First-principles data

Calculations on α-quartz germania ((0001) in-plane biaxial strain of +1.5%) with r2SCAN meta-GGA (remark: without LO-TO splitting) yield a highest zone-center phonon frequency of 947 cm⁻¹. As measured, unstrained GeO2 (P3121) has a highest zone-centre phonon of 960 cm⁻¹ (Raman).